Compound & Symmetry & Case & experiment & Theory & Remark & Result \\
\hline
cubic TiNb2 & Fd-3m, cubic & - & - & TPSS & - & density of states within about 0.2 eV of the Fermi energy 2.073 states/eV per atom \\
PdNi2AgIn2 & Cmmm & - & - & AM05 & - & calculated electronic band gap 0.0 eV \\
tetragonal InBSb2 & P-4m2, tetragonal & +2% uniaxial strain along [100] & - & HSE12s & - & volume 26 A^3/atom \\
CsSr2O6I & R3 & - & - & BLYP+D3(BJ) & - & orientationally averaged effective hole mass (harmonic average) 3.155 m_e \\
rhombohedral Li4BaP2 & R-3m, rhombohedral & - & - & PET-OMAD-S (machine-learned potential) & - & shear modulus (VRH average) 30.41 GPa; E_VRH 72.60 GPa; elastic stiffness constant C11 87.01 GPa; elastic stiffness constant C12 18.89 GPa; elastic stiffness constant C13 12.93 GPa; elastic stiffness constant C33 92.17 GPa \\
orthorhombic TiRu3Al2 & Cmmm, orthorhombic & - & - & r2SCAN & - & bulk resistivity at room temperature 13 μΩ-cm \\
trigonal LaInCu2O4 & P-3m1, trigonal & - & - & evGW0@PBEsol & - & calculated electronic band gap 1.6 eV \\
monoclinic AgMnO2 & C2/m, monoclinic & +1% biaxial strain in the (100) plane & - & HISS & not the ground state & volume 13 A^3/atom \\
tetragonal MgZnO2 & P4/mmm, tetragonal & -1.5% uniaxial strain along [110] & MgZnO2 (alloy, P63mc): band gap 4.5 eV (film) & B3LYP & - & calculated smallest direct gap 5.099 eV \\
K4H2ClBr & P2/m & - & - & r2SCAN+D4 & - & frequency of the lowest Γ-point optical mode (negative values denote imaginary frequencies) 56.94 cm⁻¹; ε∞ (isotropic average) 2.466; directionally averaged long-wavelength refractive index 1.570 \\
rock-salt SnTe & Fm-3m & +2% biaxial strain in the (111) plane & unstrained SnTe (cubic, Fm-3m): a = 6.298 Å, density 6.5 g/cm³ (298 K) & PBEsol & - & cell parameter a 6.313 angstrom; ρ 6.509 g/cm³; avg. NN distance rNN 3.157 angstrom; shortest Sn nearest-neighbour distance 3.157 angstrom; d_max from Sn to its first coordination shell 3.157 angstrom; out-of-plane strain ε⊥ for the (111) orientation -2.036 % \\
ScZrRuCu & P4mm & - & - & MACE-MPA-0 (machine-learned potential) & - & frequency of the lowest Γ-point optical mode (negative values denote imaginary frequencies) 99.89 cm⁻¹ \\
3R-LaCuO2 & - & +1.2% biaxial strain in the (0001) plane & unstrained LaCuO2 (R-3m): volume 18.10 Å³/atom (diffraction) & SCAN+rVV10 & - & volume 18 A^3/atom \\
monoclinic Cd5HgSe2Te4 & C2, monoclinic & - & - & PBEsol & - & polycrystalline shear wave velocity 1.521 km/s; θD from elastic constants 160.2 K \\
hexagonal MoRuGe & P-6m2, hexagonal & - & - & r2SCAN & - & volume 14 A^3/atom \\
rhombohedral Ge3Si7 & R3m, rhombohedral & - & - & AM05 & - & orientationally averaged effective hole mass (harmonic average) 0.178 m_e \\
orthorhombic Ba2Br5 & Ibam, orthorhombic & - & - & HSE12 & - & volume 33 A^3/atom \\
tetragonal CaTaIr & P4/nmm, tetragonal & - & - & HSE06 & - & calculated electronic band gap 0.0 eV \\
AlLaPt & P4/nmm & - & - & PBEsol & without LO-TO splitting & ω_max(Γ) 293 cm⁻¹ \\
orthorhombic Fe9SnSi2 & Immm, orthorhombic & - & - & PBEsol & - & density of states within about 0.4 eV of the Fermi energy 0.905 states/eV per atom; spin polarization around the Fermi energy 0.99 %; shear modulus (VRH average) 84.34 GPa; E_VRH 224.2 GPa; maximum zone-centre phonon frequency ω_max of the modelled cell 344.2 cm⁻¹; largest atomic spin magnetic moment 2.563 Bohr magnetons \\
Li4SrP2 & R-3m & - & - & PBEsol & - & calculated electronic band gap 0.9 eV \\
gamma′-trinickel aluminide & Pm-3m, cubic & +1.6% biaxial strain in the (001) plane & unstrained Ni3Al (Cu3Au type, Pm-3m): band gap 0 eV (a metal, no gap) & WC & - & calculated electronic band gap 0.0 eV \\
tetragonal ZnSnP2 (zinc tin diphosphide) & P-4m2, tetragonal & +1% biaxial strain in the (001) plane & - & vdW-DF3-opt1 & - & strain energy 1.493 meV/atom; avg. in-plane stress (+ = tension) 1.079 GPa \\
orthorhombic BeZnS2 & Pmc21, orthorhombic & - & - & HSE06 & - & volume 17 A^3/atom \\